{"compound": "cubic MnKF3", "method": "SevenNet-0 (machine-learned potential)", "cell volume per atom [A^3/atom]": 15.5, "measured": "volume = 14.68 Å³/atom (240 K, diffraction)"}
{"compound": "V2MnAgO6", "space_group": "Cmcm", "method": "PBE+U", "cell volume per atom [A^3/atom]": 10.7}
{"compound": "D023 Al3Hf", "method": "PET-OMat-S (machine-learned potential)", "cell volume per atom [A^3/atom]": 17.2}
{"compound": "ordered W0.5Mo0.5O3", "space_group": "Amm2", "system": "+1% biaxial strain in the (001) plane", "method": "CHGNet 0.3.0 (machine-learned potential)", "cell volume per atom [A^3/atom]": 14.7}
{"compound": "Au5HCl4", "space_group": "I4/mmm", "system": "at 3 GPa", "method": "r2SCAN+D3(BJ)", "cell volume per atom [A^3/atom]": 21.1}
{"compound": "SnSSe", "space_group": "P2/m", "method": "LDA", "cell volume per atom [A^3/atom]": 23.2}
{"compound": "ordered Si0.5Ge0.25Sn0.25", "space_group": "P-4m2", "system": "-1% biaxial strain in the (110) plane", "method": "GFN1-xTB (tight binding)", "cell volume per atom [A^3/atom]": 24.7}
{"compound": "AgYLiP2", "space_group": "Pmmm", "system": "-1% uniaxial strain along [010]", "method": "vdW-DF-cx", "cell volume per atom [A^3/atom]": 17.2}
{"compound": "CoNiCu", "space_group": "P3m1", "system": "-3% uniaxial strain along [1-100]", "method": "PET-OMat-S (machine-learned potential)", "cell volume per atom [A^3/atom]": 11.0}
{"compound": "Sn2Au3Cu3", "space_group": "Amm2", "method": "PBEsol", "cell volume per atom [A^3/atom]": 16.5}
{"compound": "CuIrMo2", "space_group": "Pmm2", "method": "PBEsol", "cell volume per atom [A^3/atom]": 14.0}
{"compound": "SnPbO2", "space_group": "P4mm", "system": "+1.2% biaxial strain in the (001) plane", "method": "r2SCAN+rVV10", "cell volume per atom [A^3/atom]": 18.3}
{"compound": "SrAl2ZrO6", "space_group": "I-42m", "system": "at 5 GPa", "method": "rigid-ion Morse (force field)", "cell volume per atom [A^3/atom]": 10.1}
{"compound": "ordered Ti0.5Hf0.5O2", "space_group": "Cmmm", "method": "PET-OMat-S (machine-learned potential)", "cell volume per atom [A^3/atom]": 11.7}
{"compound": "SnIn2Au2Sb", "space_group": "P-4m2", "method": "PBEsol", "cell volume per atom [A^3/atom]": 24.4}
{"compound": "MnFe2K5O6", "space_group": "I-42d", "method": "PBE+U", "cell volume per atom [A^3/atom]": 19.0}